Mg₂Cd₃S₄Se (space group #119), on the lattice of Mg2Zn3S4Se by DFT-HSE06 → theoretical lowest direct bandgap 3.211 eV
Pb2GeO4 (space group Pnma), on the lattice of Pb2SiO4 by DFT-HSE06 → theoretical lowest direct bandgap 3.983 eV
C10H4Cl4N2O2 (space group C2/c), at 6 GPa by HSE06+D3(BJ) → theoretical lowest direct bandgap 3.417 eV
InAlPSb (space group #115) by PBE0 → theoretical lowest direct bandgap 1.578 eV
PbSnO3 (space group C2/m) by r2SCAN+rVV10 → theoretical lowest direct bandgap 2.547 eV [observed: PbSnO3 (Fd-3m): band gap = 2.8 eV (powder, UV-vis diffuse reflectance)]
CsPbCO₃F (space group #187) by evGW0@r2SCAN → theoretical lowest direct bandgap 5.464 eV
Ge₃Cl₈ (space group #219), at 2 GPa by M05 → theoretical lowest direct bandgap 5.635 eV
SrPdPt₂O₆ (space group #65) by M06-SX → theoretical lowest direct bandgap 2.341 eV
Cs₆GaBAs₄ (space group #5) by r2SCAN+D3(BJ) → theoretical lowest direct bandgap 1.758 eV
Ca₂ZnSO₆ (space group #148) by DD-RSH-CAM → theoretical lowest direct bandgap 5.428 eV
CTe₂ (space group #72), started as Ibam by rVV10 (remark: doubtful: the gap is so narrow that the bands may be crossed or inverted) → theoretical lowest direct bandgap 0.023 eV
Pb₆SSe₄Te (space group #156), -1.2% biaxial strain in the (0001) plane by LAK → theoretical lowest direct bandgap 0.988 eV
Ra₂Sr₂SiGe (space group #115), on the lattice of Ba2Sr2SiGe by HSE12s → theoretical lowest direct bandgap 0.386 eV
In2W3O12 (space group Pbcn), +3% biaxial strain in the (001) plane, other dimensions held by DD-RSH-CAM → theoretical lowest direct bandgap 8.297 eV
SnGeS2Se2 (space group Cm), -1% biaxial strain in the (100) plane by HSE06+D3 → theoretical lowest direct bandgap 1.177 eV, hole effective mass (harmonic mean over directions) 0.616 m₀, energy difference ΔE with respect to the unstrained lattice 2.479 meV atom⁻¹, ⟨σ_∥⟩ (tension positive) -1.714 GPa
ScAlTe₃ (space group #36) by GW (G0W0 from HSE06) → theoretical lowest direct bandgap 1.870 eV